Calculations on GeSc3Se2 (space group Immm) (+3% strain applied along the [100] axis) with LDA yield a computed bandgap of 0.00 eV.
Experimentally, TeZn (P63mc) has a band gap of 2.3 eV (nanostructure, micro-photoluminescence of single nanowires at room temperature). With evGW0@r2SCAN, we obtain for wurtzite TeZn (-1.2% (0001) biaxial strain) a computed bandgap of 2.62 eV.
Calculations on ordered Sn0.25Si0.75 (space group P-4m2) (at a pressure of 2 GPa) with vdW-DF-C09 (remark: doubtful: the gap is so narrow that the bands may be crossed or inverted) yield a computed bandgap of 0.12 eV.
Measurements on CaN2Sn (R-3m) find a band gap of 2.3 eV (UV-vis diffuse reflectance). Calculations on CaN2Sn (space group I-42d) with AK13 yield a computed bandgap of 2.40 eV.
With r2SCAN, we obtain for GeMn2 (space group P6_3/mmc) (under +3% shear between [0001] and [11-20]) a computed bandgap of 0.00 eV.
Calculations on K5H4F (space group R-3m) (+2.4% shear strain between [0001] and [11-20]) with HSE06 yield a computed bandgap of 4.52 eV.
When CsIO3 (R3m) is measured, the band gap is 4.2 eV (powder). Calculations on CsIO3 (space group R3m) with LDA yield a computed bandgap of 3.04 eV.
Calculations on Al3Co2Pt (space group P4/mmm) with TPSS yield a computed bandgap of 0.00 eV.